First-principles data

At the LDA level, Hg2Zn2S3Se [No. 156] shows a Voigt–Reuss–Hill shear modulus of 22.16 GPa, an E_VRH of 60.03 GPa, a C11 of 91.97 GPa, a C12 of 52.87 GPa, a C13 of 50.41 GPa and a C33 of 134.0 GPa.
At the PBE level, NbWRu2O8 [No. 10] shows a distance from niobium to the closest atom in its first coordination shell of 2.002 Å and a distance from niobium to the furthest atom in its first coordination sphere of 2.013 Å.
At the MACE-MPA-0 (machine-learned potential) level, HfNb2TiC4 [C2/m] shows a wavenumber of the lowest-lying optical phonon at the Brillouin zone centre (negative if imaginary) of 140.2 cm⁻¹.
According to PBE+D3(BJ), TiMo2NbS8 [No. 156] (uniaxially strained by -3% along [1-100], zero transverse strain) has a calculated electronic band gap of 0.0 eV.
At the PBE level, YSc2InN4 [P2/m] (-0.5% uniaxial strain along [001]) (remark: doubtful) shows an average ε∞ of 10.10 and a directionally averaged long-wavelength refractive index of 3.178.
At the PBEsol level, Gd2NClI2 [No. 115] shows a ΔEf of -1.2 eV/atom.
In experiments on unstrained MnO2 (rutile, P42/mnm), the ordered moment is 2.34 μB (for Mn, neutron scattering). According to mBJ, MnO2 [P42nm] (+0.5% uniaxial strain along [110]) has a maximum spin magnetic moment on a single atom of 2.519 μB.
Experimentally, CdSe (P63mc) has a band gap of 1.73 eV (wurtzite). According to HSEsol, wurtzite cadmium selenide [No. 186] has a calculated electronic band gap of 1.6 eV.
At the PBEsol level, Ba2TiZrO6 [No. 225] shows a volume per atom of 14 Å^3/atom.
When unstrained HfNCl (β, R-3m) is measured, the band gap is 3.5 eV (indirect, approximate). According to optB88-vdW, HfNCl (hafnium nitride chloride) [No. 166] (+1.5% isotropic strain within the (0001) plane) has a calculated electronic band gap of 2.2 eV.
According to PET-OMAD-S (machine-learned potential), TaNb2C3 [No. 71] (+1% isotropic strain within the (001) plane) has a wavenumber of the lowest-lying optical phonon at the Brillouin zone centre (negative if imaginary) of 103.0 cm⁻¹.
According to r2SCAN, γ-dicalcium silicate [No. 62] (-3% isotropic strain within the (001) plane) has a directionally averaged hole effective mass (harmonic mean) of 3.443 m_0, a ΔE vs. the undeformed cell of 14.17 meV/atom and an avg. in-plane stress (+ = tension) of -5.394 GPa.